Q: What does optB88-vdW give for Hf3SSe5 (R3) (-1% equibiaxial strain in (0001))?
A: The atomic volume is 25 A^3/atom.

Task: estimate the PBE+U result for Ba3MnPtO6 (R-3c).
Answer: unit cell dimension a 10.21 Å and c-axis length 11.70 Å

Q: What does MACE-MPA-0 (machine-learned potential) give for In3PSb2 (Imm2) (+1.5% uniaxial strain along [100])?
A: The atomic volume is 33 A^3/atom.

Task: estimate the LDA result for W3MoS8 (Imm2) (+2.25% (010) biaxial strain, out-of-plane dimension fixed).
Answer: electron effective mass m* 0.53 m_0

Q: What does LDA give for sphalerite-type CdTe (at 4 GPa)?
A: The atomic volume is 31 A^3/atom.
Experimentally, CdTe (F-43m) at ambient pressure has a volume of 34.01 Å³/atom (diffraction).

Q: What does PBE give for cubic perovskite PbSnO3?
A: The electron effective mass m* is 0.23 m_0.

Task: estimate the PBEsol result for AlP (P63mc) (same cell size and shape as AlAs).
Answer: elastic stiffness constant C33 125.3 GPa and elastic stiffness constant C44 36.83 GPa

Q: What does HSE06@PBE give for Ta2O5 (I4/mmm)?
A: The calculated bandgap energy is 3.4 eV.
Experiment gives Ta2O5 (phase not stated) a band gap of 4.0 eV (approximate).